MgZn4S4Se (R3m), +4.5% uniaxial strain along [0001] by GGA-PBE → lattice constant a 3.876 Å, lattice constant c 50.56 Å, density 3.734 g/cm³, mean distance to the nearest neighbour 2.417 Å, shortest distance from Mg to its first shell of neighbours 2.518 Å, longest distance from Mg to its first shell of neighbours 2.544 Å
demicheleite-(Br) (BiSBr) by r2SCAN+D3(BJ) → lattice constant a 8.242 Å, lattice constant b 4.060 Å, lattice constant c 9.858 Å, density 6.462 g/cm³, mean distance to the nearest neighbour 2.747 Å; vs measured: a = 8.155, b = 4.064, c = 9.86 Å (powder X-ray diffraction, on the paper's own axes), density 6.83 g/cm³ (298 K, X-ray)
ordered Hf0.4Zr0.2Ti0.4N (I4/mmm) by GGA-PBEsol → lattice constant a 3.121 Å, lattice constant c 22.06 Å, density 9.487 g/cm³, mean distance to the nearest neighbour 2.171 Å, shortest distance from N to its first shell of neighbours 2.134 Å, longest distance from N to its first shell of neighbours 2.303 Å
TiNbN2 (C2/m), +1.6% uniaxial strain along [100] by DFT-LDA → lattice constant a 15.90 Å, lattice constant b 3.002 Å, lattice constant c 5.221 Å, density 7.155 g/cm³, mean distance to the nearest neighbour 2.125 Å, shortest distance from Ti to its first shell of neighbours 2.096 Å
rock-salt HfN (Fm-3m), at 10 GPa by GGA-PBE → lattice constant a 4.483 Å, density 14.19 g/cm³, mean distance to the nearest neighbour 2.241 Å; vs measured: HfN (cubic, Fm-3m) at ambient pressure: density 13.9 g/cm³; HfN (rock-salt, Fm-3m) at ambient pressure: a = 4.525 Å
Ba5Bi3 (P6_3/mcm), +2% uniaxial strain along [1-100] by GGA-PBEsol → lattice constant a 10.31 Å, lattice constant c 7.723 Å, density 6.208 g/cm³, mean distance to the nearest neighbour 3.543 Å, shortest distance from Bi to its first shell of neighbours 3.484 Å, longest distance from Bi to its first shell of neighbours 4.500 Å; vs measured: unstrained Ba5Bi3 (Mn5Si3 type, P63/mcm): a = 10.13, c = 7.79 Å (X-ray diffraction), density 6.31 g/cm³ (X-ray diffraction)
Pt7PdGeSi7 (Pm), +0.75% uniaxial strain along [001] by r²SCAN → lattice constant a 5.616 Å, lattice constant b 7.201 Å, lattice constant c 6.039 Å, density 11.84 g/cm³, mean distance to the nearest neighbour 2.426 Å, shortest distance from Si to its first shell of neighbours 2.406 Å
InGaAlP3 (P3m1), P3m1 order with 33% unlike pairs by GGA-PBE → lattice constant a 3.997 Å, lattice constant c 19.63 Å, density 3.723 g/cm³, mean distance to the nearest neighbour 2.408 Å
ordered W0.5Mo0.5 (Ama2), -1.2% uniaxial strain along [010] by r²SCAN → lattice constant a 5.041 Å, lattice constant b 7.060 Å, lattice constant c 7.198 Å, density 14.51 g/cm³, mean distance to the nearest neighbour 2.588 Å, shortest distance from W to its first shell of neighbours 2.520 Å
ordered MnS0.5Se0.5 (C2/m), +1.6% uniaxial strain along [001] by GGA-PBEsol → lattice constant a 6.266 Å, lattice constant b 3.646 Å, lattice constant c 6.444 Å, density 5.301 g/cm³, mean distance to the nearest neighbour 2.544 Å, shortest distance from S to its first shell of neighbours 2.510 Å
NbWO4 (Cmmm), -0.8% uniaxial strain along [010] by GGA-PBEsol → lattice constant a 6.979 Å, lattice constant b 6.987 Å, lattice constant c 2.776 Å, density 8.362 g/cm³, mean distance to the nearest neighbour 1.985 Å, shortest distance from Nb to its first shell of neighbours 2.012 Å
pre-perovskite PbTiO3 by GGA-PBEsol → lattice constant a 12.39 Å, lattice constant c 3.772 Å, density 6.955 g/cm³, mean distance to the nearest neighbour 1.916 Å, shortest distance from Ti to its first shell of neighbours 1.770 Å, longest distance from Ti to its first shell of neighbours 1.948 Å; vs measured: a = 12.385, c = 3.82 Å (293 K, diffraction); PbTiO3 (macedonite, tetragonal, P4mm): density 7.82 g/cm³ (natural mineral)
BaMnPAs (I4/mmm), +1.6% biaxial strain in the (110) plane by GGA-PBEsol → lattice constant a 3.934 Å, lattice constant c 23.46 Å, density 5.456 g/cm³, mean distance to the nearest neighbour 2.694 Å, shortest distance from Ba to its first shell of neighbours 3.330 Å, longest distance from Ba to its first shell of neighbours 3.934 Å
ordered Mg0.5Zn0.5O (R3m), +1.2% uniaxial strain along [11-20] by GGA-PBE → lattice constant a 3.265 Å, lattice constant c 15.88 Å, density 4.099 g/cm³, mean distance to the nearest neighbour 1.992 Å, shortest distance from Zn to its first shell of neighbours 2.002 Å, longest distance from Zn to its first shell of neighbours 2.016 Å
K2Fe2Co (Cmce) by GGA-PBE → lattice constant a 4.899 Å, lattice constant b 12.85 Å, lattice constant c 7.778 Å
MnZn2Ta2O8 (C2/c) by PBE+U → lattice constant a 19.66 Å, lattice constant b 5.975 Å, lattice constant c 5.317 Å, β of the conventional cell 90.10 °; vs measured: a = 19.286, b = 5.922, c = 5.228 Å (single crystal, single-crystal X-ray diffraction, on the paper's own axes)
GaAl2N3 (Cmc2_1) by GGA-PBEsol → lattice constant a 9.402 Å, lattice constant b 5.426 Å, lattice constant c 5.062 Å, density 4.262 g/cm³, mean distance to the nearest neighbour 1.899 Å, shortest distance from Ga to its first shell of neighbours 1.947 Å
ordered In0.75Ga0.25Te0.25Se0.75 (Pm), -0.75% biaxial strain in the (001) plane by r2SCAN+D3(BJ) → lattice constant a 6.916 Å, lattice constant b 4.000 Å, lattice constant c 8.844 Å, density 5.486 g/cm³, mean distance to the nearest neighbour 2.593 Å, shortest distance from Ga to its first shell of neighbours 2.476 Å
high-temperature clinoenstatite (MgSiO3) by GGA-PBEsol → lattice constant a 10.09 Å, lattice constant b 8.729 Å, lattice constant c 5.321 Å, density 3.080 g/cm³, mean distance to the nearest neighbour 1.703 Å, β of the conventional cell 112.5 °; vs measured: MgSiO3 (enstatite, Pbca): density 3190 kg/m³
BaZrSe3 (P6_3/mmc) by GGA-PBEsol → lattice constant a 7.062 Å, lattice constant c 6.285 Å, density 5.694 g/cm³, mean distance to the nearest neighbour 2.841 Å
Zr2V3Pb4 (P6_3/mcm) by GGA-PBE → lattice constant a 8.612 Å, lattice constant c 6.023 Å
CrRe13B6 (P3m1) by GGA-PBE → lattice constant a 7.492 Å, lattice constant c 4.921 Å
SbI3, ultrathin sheet by GGA-PBE → lattice constant a 7.659 Å, mean distance to the nearest neighbour 3.058 Å, height between the outermost atoms 3.578 Å
CuInO2 (P4mm), at 3 GPa by GGA-PBEsol → lattice constant a 3.913 Å, lattice constant c 3.016 Å, density 7.565 g/cm³, mean distance to the nearest neighbour 2.056 Å, shortest distance from Cu to its first shell of neighbours 1.962 Å, longest distance from Cu to its first shell of neighbours 1.962 Å
PbGe5C2 (P3m1), at 8 GPa by GGA-PBEsol → lattice constant a 3.201 Å, lattice constant c 14.69 Å, density 7.574 g/cm³, mean distance to the nearest neighbour 2.189 Å, shortest distance from Pb to its first shell of neighbours 2.814 Å, longest distance from Pb to its first shell of neighbours 3.201 Å
C14 TiFe2, -2.4% biaxial strain in the (0001) plane by DFT-LDA → lattice constant a 4.477 Å, lattice constant c 7.708 Å, density 7.922 g/cm³, mean distance to the nearest neighbour 2.360 Å, shortest distance from Ti to its first shell of neighbours 2.637 Å, longest distance from Ti to its first shell of neighbours 2.814 Å; vs measured: unstrained TiFe2 (C14, P63/mmc): a = 4.785, c = 7.799 Å
ordered Ge0.875Si0.125C (P3m1), +1.6% biaxial strain in the (0001) plane by rev-vdW-DF2 → lattice constant a 3.037 Å, lattice constant c 26.46 Å, density 4.970 g/cm³, mean distance to the nearest neighbour 1.905 Å, shortest distance from Si to its first shell of neighbours 1.853 Å, longest distance from Si to its first shell of neighbours 1.909 Å
rhombohedral LaAlO3 (R-3c) by DFT-LDA → lattice constant a 5.309 Å, lattice constant c 12.95 Å, density 6.741 g/cm³, mean distance to the nearest neighbour 2.002 Å, shortest distance from La to its first shell of neighbours 2.483 Å, longest distance from La to its first shell of neighbours 2.827 Å; vs measured: a = 3.78 Å (perovskite), density 6.51 g/cm³ (rhombohedral perovskite)
α-LiAlO2 (R-3m), -1% biaxial strain in the (0001) plane by GGA-PBEsol → lattice constant a 2.775 Å, lattice constant c 14.22 Å, density 3.462 g/cm³, mean distance to the nearest neighbour 1.951 Å, shortest distance from Li to its first shell of neighbours 2.090 Å, longest distance from Li to its first shell of neighbours 2.090 Å; vs measured: unstrained LiAlO2 (α, R-3m): a = 2.799, c = 14.18 Å, density 3.4 g/cm³ (theoretical density)
Sc3Al2InN6 (Pmm2) by r²SCAN → lattice constant a 3.089 Å, lattice constant b 4.468 Å, lattice constant c 9.282 Å, density 5.026 g/cm³, mean distance to the nearest neighbour 2.131 Å
ordered In0.5Ga0.25Al0.25N (R3m) by GGA-PBEsol → lattice constant a 3.326 Å, lattice constant c 32.95 Å, density 6.033 g/cm³, mean distance to the nearest neighbour 1.988 Å
BaZrTe6 (Amm2) by PBE+D3(BJ) → lattice constant a 4.311 Å, lattice constant b 4.327 Å, lattice constant c 26.08 Å, density 6.788 g/cm³, mean distance to the nearest neighbour 3.087 Å, shortest distance from Zr to its first shell of neighbours 2.935 Å